First-principles data

Ge2MoTaV2 (P4mm)
functional: GGA-PBEsol
DOS near EF (about ±0.2 eV): 0.751 states/eV per atom
direction-averaged Drude plasma frequency: 3.795 eV
ħω_p,ab: 4.067 eV
c-axis unscreened plasma energy: 3.182 eV
directionally averaged resistivity–mean free path product: 10.58 10⁻¹⁶ Ω m²
(ρλ)_ab: 9.534 10⁻¹⁶ Ω m²

Mg2BeSe3 (Cc), on the lattice of Mg2BeS3
functional: HSE
calculated Eg: 3.52 eV

ordered MgHf0.5Zr0.5N2 (P2/m), (010)-plane biaxial strain: +2.4%
functional: r²SCAN
V/N: 11.7 Å³ per atom

Ga2V2Y (I4/mmm), at 15 GPa
functional: GGA-PBEsol
DOS near EF (about ±0.2 eV): 0.904 states/eV per atom

wurtzite GaP (P63mc), (10-10)-plane biaxial strain: -1.5%
functional: GGA-PBEsol
V/N: 19.7 Å³ per atom
measured: unstrained GaP (F-43m): volume = 20.24 Å³/atom (diffraction)

Cl4I2InNa3 (P-1), (001)-plane biaxial strain: +1%
functional: GGA-PBEsol
V/N: 29.4 Å³ per atom

Ti6O (P-31m), +2% biaxial strain in the (11-20) plane
functional: vdW-DF-C09
DOS near EF (about ±0.2 eV): 0.812 states/eV per atom
strain energy per atom: 8.525 meV atom⁻¹
average in-plane stress (σxx + σyy)/2 (tensile > 0): 4.355 GPa

LaAt3 (Cmcm)
functional: r²SCAN+D3(BJ)
remark: without LO-TO splitting
top zone-centre optical mode: 132 cm^-1